Computed values

## C5N4 (R3c), at p = 0.5 GPa
PBEsol+D3(BJ) results
average volume per atom: 12.8 Å3/atom

## silicon carbide (Imm2)
r2SCAN results
average volume per atom: 11.8 Å3/atom
experiment: SiC (R3m): volume 10.34 Å³/atom (diffraction)

## FeAl (Pm-3m)
r²SCAN+rVV10 results
average volume per atom: 11.5 Å3/atom
experiment: volume 12.32 Å³/atom (diffraction)

## cobalt monoboride (Cmcm)
HSE06 results
average volume per atom: 7.5 Å3/atom
experiment: CoB (Pnma): volume 7.86 Å³/atom (diffraction)

## PdTeO3 (P21/m), (001) in-plane biaxial strain of -0.5%
r²SCAN+rVV10 results
average volume per atom: 15.0 Å3/atom

## CuAlF6 (R-3)
r2SCAN results
average volume per atom: 10.6 Å3/atom

## Mg2ScWO6 (C2/m)
r²SCAN+D3(BJ)-ATM results
average volume per atom: 11.0 Å3/atom

## SrAgBi (I41md), at p = 1 GPa
HSE06 results
average volume per atom: 31.1 Å3/atom
experiment: SrAgBi (P63/mmc) at ambient pressure: volume 29.10 Å³/atom (diffraction)

## Mg2Sc (Fd-3m)
SevenNet-l3i5 (machine-learned potential) results
average volume per atom: 23.4 Å3/atom

## NiPt5Fe2 (I4/mmm)
EAM (force field) results
average volume per atom: 13.4 Å3/atom

## Ca3Pt2Au (P4/mmm)
MACE-MPA-0 (machine-learned potential) results
average volume per atom: 22.1 Å3/atom

## Ag8SeF6 (R-3)
PBEsol results
average volume per atom: 15.1 Å3/atom

## Ca2RhCuGa (Imm2), at 1.5 GPa
HSE06 results
average volume per atom: 20.5 Å3/atom

## Rb2Li2Cd2Se3S (C2)
r2SCAN results
average volume per atom: 26.5 Å3/atom

## Ga2Al3As3Sb2 (Imm2)
PET-MAD-S 1.6 (machine-learned potential) results
average volume per atom: 25.4 Å3/atom

## Li5AuCu4 (Cmmm)
r2SCAN results
average volume per atom: 13.3 Å3/atom